Calculated properties

Pb2TeS [Imma, No. 74], with the lattice vectors of In2TeS / PBEsol / density of states N(E) averaged over approximately EF ± 0.2 eV: 0.261 states/eV per atom
Ga4SeS3 [P3m1, No. 156], (0001) in-plane biaxial strain of +2.4% / PET-OMAD-S+D3(BJ) (machine-learned potential) / volume per atom: 21.6 Å³/atom
NiBr2, sheet, on the lattice of NiCl2 / LDA / ionisation energy: 5.29 eV
Eu4PdGe12 [I4/mmm] / PBE+U / lattice constant a: 9.018 Å / c-axis length: 8.874 Å
Ti4VN5 [R-3m, No. 166], (11-20) in-plane biaxial strain of +2.25% / PBEsol / volume per atom: 9.4 Å³/atom
B2PN [P-4m2] / PBEsol / hole effective mass (harmonic mean over directions): 0.264 m_0
Nb6GaPb [Pm-3, No. 200] / MACE-MPA-0 (machine-learned potential) / lowest ω_opt(Γ) (< 0 if imaginary): 57.20 cm-1
AgCu4NiSn2 [Pm], +0.8% biaxial strain in the (010) plane / r2SCAN / density of states N(E) averaged over approximately EF ± 0.2 eV: 0.331 states/eV per atom / total energy per atom referenced to zero strain: 0.656 meV per atom / mean in-plane stress σ∥ (positive = tensile): 1.138 GPa
Ta2NbN3 [P3m1] / LAK / density of states N(E) averaged over approximately EF ± 0.4 eV: 0.234 states/eV per atom
zinc-blende SnC [F-43m] / optB88-vdW (remark: doubtful: the pseudopotential, basis or grid may have caused an error) / calculated E_gap: 1.18 eV
L10 NiFe, (001) in-plane biaxial strain of +0.5% / PBE (remark: without LO-TO splitting) / maximum zone-center phonon frequency (no LO-TO splitting): 289 cm-1
LaIrGe [I41md, No. 109] / SevenNet-l3i5 (machine-learned potential) / shear modulus (VRH average): 19.02 GPa / Hill-averaged Young's modulus: 53.79 GPa / single-crystal elastic constant C11: 126.5 GPa / single-crystal elastic constant C12: 82.66 GPa / single-crystal elastic constant C13: 93.10 GPa / single-crystal elastic constant C33: 158.6 GPa
hexagonal ZnTe [P63mc, No. 186] / PBE / heat of formation: -0.46 eV/atom; vs experimental value: ZnTe (F-43m): formation enthalpy -28.1 kcal/mol (298 K)
pyrochlore La2Ti2O7 [Fd-3m, No. 227], (001) in-plane biaxial strain of +2%, no out-of-plane cell relaxation / MACE-MPA-0 (machine-learned potential) / total energy per atom referenced to zero strain: 12.92 meV per atom / mean in-plane stress σ∥ (positive = tensile): 7.574 GPa
YInGa2O6 [Cm], -1.2% uniaxial strain along [100] / PBE / maximum distance from Ga to its first-shell neighbors: 2.181 Å / average transverse strain: 0.339 %
GaIn3PAs3 [Amm2, No. 38] / PET-MAD-S 1.6 (machine-learned potential) / volume per atom: 26.3 Å³/atom
TiSnS2Se2, free-standing 2D crystal, with the lattice vectors of HfSnS2Se2 / PBE / average nearest-neighbor distance: 2.542 Å / out-of-plane distance between the outermost atoms: 3.111 Å / average distance from the Ti site to its 6 nearest neighbors: 2.569 Å
NbO2 [C2/m, No. 12] / r2SCAN / volume per atom: 13.5 Å³/atom; vs experimental value: NbO2 (I41/a): volume 11.71 Å³/atom (diffraction)
TiNb3Al2C2 [P3m1, No. 156], (0001) in-plane biaxial strain of +1.2% / LDA / density of states N(E) averaged over approximately EF ± 0.2 eV: 0.406 states/eV per atom
anatase-type ZrO2 [I41/amd, No. 141] / PBEsol / mass density: 4.796 g/cm3 / average nearest-neighbor distance: 2.067 Å / lattice constant a: 4.001 Å / c-axis length: 10.66 Å / shortest Zr–X distance (X any atom): 2.067 Å; vs experimental value: ZrO2 (monoclinic, P21/c): density 5.7 g/cm³
α-cristobalite SiO2 / r2SCAN / ΔE relative to C2/c: -1.53 meV per atom
Bi2Se3, free-standing 2D crystal / HSE06@PBE / ionisation energy: 6.33 eV
RuCo2NiSi8 [C2/m, No. 12], under 6 GPa / GFN1-xTB (tight binding) / volume per atom: 14.0 Å³/atom
NbWMoSi6 [Imm2, No. 44] / MACE-MPA-0 (machine-learned potential) (remark: without LO-TO splitting) / maximum zone-center phonon frequency (no LO-TO splitting): 395 cm-1